How well do first-principles methods describe olivine Mg2GeO4?

### Density
| source | value | notes |
|---|---|---|
| measured | 4.029 g/cm³ | olivine, single crystal, 298 K |
| HSE06 hybrid DFT | 4.03 g/cm³ | calculated |
| r2SCAN+rVV10 | 4.08 g/cm³ | calculated |
| r2SCAN+U | 4.04 g/cm³ | calculated |
| r2SCAN meta-GGA | 4.04 g/cm³ | calculated |

### Longitudinal speed of sound
| source | value | notes |
|---|---|---|
| measured | 7.4 km/s | olivine structure, polycrystal, bulk density 3.97 g/cm3 |
| measured | 7.31 km/s | olivine structure, polycrystal, bulk density 4.038 g/cm3 |
| r2SCAN meta-GGA | 7.43 km/s | calculated |

### Shear modulus
| source | value | notes |
|---|---|---|
| measured | 72 GPa | olivine, single crystal, 298 K, isotropic average |
| r2SCAN meta-GGA | 74 GPa | calculated |
| r2SCAN+U | 74 GPa | calculated |
| r2SCAN+rVV10 | 76 GPa | calculated |

### Transverse speed of sound
| source | value | notes |
|---|---|---|
| measured | 4.16 km/s | olivine structure, polycrystal, bulk density 4.038 g/cm3 |
| measured | 4.4 km/s | olivine structure, polycrystal, bulk density 4.028 g/cm3 |
| measured | 4.22 km/s | polycrystal, 98.3% dense, 293 K, ultrasonic |
| r2SCAN meta-GGA | 4.29 km/s | calculated |

### Bulk modulus
| source | value | notes |
|---|---|---|
| measured | 124.6 GPa | powder, synchrotron XRD in a diamond-anvil cell |
| measured | 120 GPa | Brillouin spectroscopy |
| measured | 122.6 GPa | olivine, 298 K |
| r2SCAN+U | 123 GPa | calculated |
| r2SCAN meta-GGA | 123 GPa | calculated |
| r2SCAN+rVV10 | 127 GPa | calculated |